At the PBE level, Ca1 Se6 Sn1 Zr2 (P4/mmm, #123) shows a lowest optical-branch frequency at the BZ center (negative for an imaginary mode) of -114.5 cm-1.
At the rigid-ion Morse (force field) level, anatase-type zirconium dioxide (I41/amd, #141) shows a cell volume per atom of 14.2 Å³/atom. When ZrO2 (P21/c) is measured, the volume is 11.72 Å³/atom (diffraction).
At the PBEsol level, half-Heusler yttrium platinum bismuthide (+1.6% [001] uniaxial strain, lateral dimensions fixed) shows a lowest optical-branch frequency at the BZ center (negative for an imaginary mode) of 110.5 cm-1.
According to PET-MAD-S 1.6+D3(BJ) (machine-learned potential), ordered GaSe0.875S0.125 (P3m1, #156) ((0001) plane strained biaxially by +1%) has an E_strain of 1.804 meV atom⁻¹ and a mean in-plane stress σ_∥ (positive = tensile) of 1.180 GPa.
According to HSE06, Mn3 N1 Sn1 (R-3m, #166) ((0001) plane strained biaxially by +2.4%) has a largest single-site spin moment (m_max) of 3.437 Bohr magnetons. Experiment gives unstrained Mn3 N1 Sn1 (Pm-3m) an ordered moment of 2.5 μB (powder, for Mn, 250 K, neutron diffraction).
According to MACE-MPA-0 (machine-learned potential), yttrium nickel borocarbide (YNi2B2C) (I4/mmm, #139) ((110) plane strained biaxially by -1.5%) has an E_strain of 5.910 meV atom⁻¹ and a mean in-plane stress σ_∥ (positive = tensile) of -5.965 GPa.
At the r²SCAN+rVV10 level, MnFeTe2 (P-3m1) (-1% biaxial strain in the (0001) plane) shows an electronic DOS in a window of about ±0.2 eV centered on the Fermi energy of 0.307 states/eV per atom, a spin polarization P close to the Fermi level of 72.32 % and a largest single-site spin moment (m_max) of 3.877 Bohr magnetons.
At the SevenNet-l3i5 (machine-learned potential) level, ordered Sn0.4375Si0.5625 (R3m, #160) ((0001) plane strained biaxially by -4.5%) shows a cell volume per atom of 25.3 Å³/atom.
At the PBEsol level, a free-standing 2D crystal of S1 Se1 Zr1 (in-plane strain: +0.8%, biaxial) (remark: doubtful) shows a conduction band minimum below the vacuum level of 5.14 eV.
At the HSE06@PBE level, B2 N1 P1 (P-6m2, #187) (at a pressure of 3 GPa) shows a theoretical band gap E_g of 0.65 eV.
At the EAM (force field) level, MoFeNi (P3m1) shows a C11 of 148.6 GPa, a C12 of 67.92 GPa, a C13 of 53.65 GPa, a C33 of 191.6 GPa and a C44 of 26.77 GPa.
At the PET-OMAD-S (machine-learned potential) level, a free-standing 2D crystal of indium monoselenide (InSe) (in-plane strain: -0.75%, biaxial) shows an E_strain of 0.828 meV atom⁻¹ and an average in-plane stress σ_2D (+ tensile, − compressive) of -0.516 N/m.
At the LDA level, spinel cadmium gallate shows a theoretical band gap E_g of 1.45 eV. Experimentally, it has a band gap of 3.5 eV (powder, diffuse reflectance).
At the PBEsol level, InAl2As2Sb (Imm2) (-2% uniaxial strain along [001]) shows a hole effective mass (harmonic mean over directions) of 0.124 m_0.
At the PBEsol level, Au3 Ni3 Sn2 (P-6m2, #187) shows a cell volume per atom of 15.8 Å³/atom.
At the PET-OMat-S (machine-learned potential) level, C1 In2 K1 P1 (P4mm, #99) shows a formation energy of 0.44 eV per atom.
At the PBEsol level, Al5 Ga1 N6 (P31m, #157) (ε_[0001] = -3%, uniaxial) shows a lattice parameter along the a axis of 5.446 Å, a c of 4.874 Å, a volumetric mass density of 3.828 g/cm3, a mean nearest-neighbour distance of 1.887 Å, a min. Al–1NN distance of 1.880 Å and a longest Al bond length in the first coordination shell of 1.892 Å.
At the r²SCAN level, As1 Ca2 H1 (P-6m2, #187) (at a pressure of 6 GPa) shows a lattice parameter along the a axis of 4.632 Å, a c of 5.411 Å, a volumetric mass density of 2.578 g/cm3, a mean nearest-neighbour distance of 2.674 Å and a mean distance d_avg of the 5 nearest atoms from the As site of 2.687 Å.
At the r²SCAN level, H2 Nb1 Sc1 (Pmmm, #47) (+2.4% [100] uniaxial strain, lateral dimensions fixed) (remark: doubtful) shows a ⟨v_F⟩ of 3.381 10⁵ m/s.
According to PBE, β-NaFeO2-type zinc germanium nitride has a theoretical band gap E_g of 1.64 eV. In the lab, it shows a band gap of 3.4 eV (vapor-liquid-solid grown, photoluminescence).
According to PBEsol, Ca3WO6 (R-3) has a low-frequency dielectric constant of 13.8. In experiments on Ca3WO6 (P21/c), the static permittivity is 15.3 (polycrystal, microwave dielectric measurement).
At the PBEsol level, Br1 Cr1 Mg1 P1 (Pmm2, #25) shows a volumetric mass density of 3.198 g/cm3, a mean nearest-neighbour distance of 2.440 Å, a lattice parameter along the a axis of 3.785 Å, a b of 4.397 Å, a c of 5.840 Å and a mean distance d_avg of the 4 nearest atoms from the Cr site of 2.492 Å.
At the SevenNet-0 (machine-learned potential) level, Cu1 O3 Zn2 (P3m1, #156) shows a polycrystalline shear modulus in the Voigt-Reuss-Hill approximation of 28.40 GPa, a Hill Young's modulus E_H of 79.33 GPa, a C11 of 173.9 GPa, a C12 of 119.3 GPa, a C13 of 97.18 GPa and a C33 of 179.7 GPa.
According to PBE, ordered BaZr0.5Ti0.5O3 (Fm-3m, #225) (at a pressure of 5 GPa) has a cell volume per atom of 13.7 Å³/atom.